hexagonal NiSe in #194, (11-20) plane strained biaxially by -2% | PET-MAD-S 1.6 (machine-learned potential) | volume 14.9 Å^3/atom [experiment: unstrained NiSe (P63/mmc): volume = 15.55 Å³/atom (diffraction)]
Al4SbPS3 in #187 | GGA-PBE | volume 21.1 Å^3/atom
AlGaInN3 in #156 | GGA-PBEsol | volume 12.4 Å^3/atom
rhombohedral Cr2Se3 in #148, (0001) plane strained biaxially by -1.2% | GGA-PBE | volume 20.2 Å^3/atom [experiment: unstrained Cr2Se3 (R-3): volume = 19.49 Å³/atom (diffraction)]